formula	symmetry	system	theory	remark	result	observed
trigonal Mg2O3Zn	P-3m1	temperature: 300, grain: 20, mass of: Zn, mass: 24.3	Boltzmann equation in r2SCAN, with Zn's mass set to 24.3	-	share of the lattice thermal conductivity that is tunnelling between modes at 300 K by the Boltzmann equation in r2SCAN, with one element's mass changed 2.88 %; share of the heat-carrying phonons' scattering that is by four-phonon collisions at 300 K by the Boltzmann equation in r2SCAN, with one element's mass changed 11.4 %; free path beyond which half of the heat is carried at 300 K by the Boltzmann equation in r2SCAN, with one element's mass changed 20.0 nm; lattice thermal conductivity along a at 300 K by the Boltzmann equation in r2SCAN, with one element's mass changed 25.45 W/(m K); lattice thermal conductivity along b at 300 K by the Boltzmann equation in r2SCAN, with one element's mass changed 25.45 W/(m K); lattice thermal conductivity along c at 300 K by the Boltzmann equation in r2SCAN, with one element's mass changed 20.66 W/(m K)	-
tetragonal N5Ti8	P-4m2	-	DFT-r2SCAN	-	resistivity at 300 K of a square wire 8 nm wide in r2SCAN, with any correction for spin-orbit coupling 69.6 μΩ cm; Drude lifetime of the electrons at 300 K in r2SCAN, with any correction for spin-orbit coupling 10.9 fs; phonon-limited resistivity at 77 K by Ziman's formula 4.66 μΩ cm; plasma energy in r2SCAN, with any correction for spin-orbit coupling 2.81 eV; rise of the phonon-limited resistivity with temperature at 300 K in r2SCAN, with any correction for spin-orbit coupling 0.446 % per K; ratio of the highest to the lowest resistivity by direction in r2SCAN, with any correction for spin-orbit coupling 1.23	-
orthorhombic B2NbTi	Amm2	-	DFT-r2SCAN	-	volume 11.0 Å³/atom	-
monoclinic AsSc3Te2	C2/c	-	DFT-r2SCAN	-	product of λ and the phonons' mean square energy in r2SCAN 114 meV²; logarithmic mean energy of the phonons that couple in r2SCAN 16.0 meV	-
thorite (O4SiTh)	-	-	DFT-r2SCAN	-	density 6.65 g/cm³; energy above competing phases -19 meV/atom; cohesive energy 7.29 eV/atom	density 6.696 g/cm³ (thorite, X-ray)
tetragonal Li2MgS4Sn	I-4	-	DFT-r2SCAN	-	shear modulus 17 GPa; Young's modulus 45 GPa	-
Cd5Te4S	R3m	-	AMSET without the carriers' screening of phonons (r2SCAN's bands fitted to HSE06's, with spin-orbit coupling)	-	mobility of electrons at 600 K by AMSET 137 cm²/(V s); peak power factor with electrons at 600 K by AMSET 3.2 μW/(cm K²); Seebeck coefficient with 10¹⁹ electrons per cm³ at 600 K by AMSET -145 μV/K; peak figure of merit with electrons at 600 K for an assumed lattice 0.17; mobility of electrons at 600 K by AMSET along the second-best axis 138 cm²/(V s); rate at which polar phonons scatter electrons in the pure crystal at 600 K 79.7 per ps	-
monoclinic BPd5	C2/m	-	DFT-r2SCAN	-	width of the hyperbolic range of photon energy 0.00 eV; chroma C* 6; lightness L* 82; redness a* -1; yellowness b* 6; least plasma energy over polarisations 5.01 eV	-
orthorhombic N5Ta3	-	-	Meep, on r2SCAN with the gap of HSE06	-	wire-grid extinction ratio at 365 nm 14.0 dB; wire-grid transmittance at 365 nm 76 %	-
tetragonal HgTe4Y5	I4/m	(310) surface plane	r2SCAN+rVV10	-	work function 3.28 eV	-
ZnTi5N6	C2/m	-	phonons alone in r2SCAN, at 300 K	-	mean free path of electrons at 300 K in r2SCAN, with any correction for spin-orbit coupling 3.1 nm; phonon-limited resistivity at 300 K in r2SCAN, with any correction for spin-orbit coupling 37.35 μΩ cm	-
Li2EuSiS4	I-42m	-	DFT-HSE06	-	theoretical least direct gap 2.63 eV	-
monoclinic Mg2Sb4Sr3	C2/m	-	r2SCAN+rVV10	-	lowest plasma frequency of any direction 0.39 eV; highest plasma frequency of any direction 1.39 eV; plasma frequency along a 0.61 eV; plasma frequency along b 1.11 eV; plasma frequency along c 1.38 eV; root-mean-square Fermi velocity 3.51 10⁵ m/s	-
tetragonal Ru5YZr4	P4/mmm	-	isotropic Eliashberg theory in r2SCAN	-	superconducting temperature by isotropic Eliashberg theory 0.0 K	-
CSnV2 MAX phase	P63/mmc	(0001) surface plane	DFT-r2SCAN	-	work function 4.78 eV	-
AlAsO3	R-3	-	r2SCAN0, of the electrons alone, at long wavelengths	-	birefringence 0.113; refractive index 1.717	-
ZrAl3-type Pd3In	I4/mmm	-	DFT-r2SCAN	-	ratio of the second-greatest to the greatest of the three principal plasma energies 1; share of sunlight that a flat surface absorbs 34 %; transmittance of daylight through a film 10 nm thick 23 %; plasmonic quality −ε1/ε2 at 633 nm 0.57; reflectance at 633 nm 68 %; contrast of the reflectance between polarisations at 633 nm 1 points	-
trigonal O6PbSb2	P-31m	-	HSE06, on the structure from r2SCAN, of the electrons alone, at long wavelengths	-	birefringence in HSE06 0.055; refractive index in HSE06 1.974	refractive index 2.092 (at 589 nm, in the basal plane, immersion in Cargille liquids)
tetragonal Ge2Mn2Tb	I4/mmm	-	DFT-r2SCAN	4f moments left out	net moment 0.00 μB/atom	-
NdCu4Be	P-6m2	-	PBEsol with the coupling to phonons	-	Sommerfeld coefficient γ 16.12 mJ/(mol K²)	-
β-NOTa	P21/c	-	DFT-HSE06	-	theoretical band gap 3.14 eV	band gap 2.5 eV (approximate value)
tetragonal Ag2MnS4Sn	I-4	-	r2SCAN, with HSE06's ε∞	-	largest coupling of a longitudinal thickness vibration 1.8 %; largest longitudinal piezoelectric voltage coefficient 110.2 mV m/N; largest harvesting figure e31,f²/ε 2.0 GPa; largest coupling of a shear thickness vibration 7.6 %	-
hexagonal GaLuO3	P63cm	(10-10) surface plane	DFT-r2SCAN	-	surface energy 1.25 J/m2	-
orthorhombic N4Ti3Zr	Cmmm	-	r2SCAN, quasi-harmonic to first order	-	mean linear thermal expansion at 300 K by r2SCAN 7.2 10⁻⁶/K; mean linear thermal expansion from 300 to 1000 K by r2SCAN 8.65 10⁻⁶/K; mean Grüneisen parameter at 300 K by r2SCAN 1.88; thermal pressure coefficient at 300 K by r2SCAN 5.87 MPa/K	-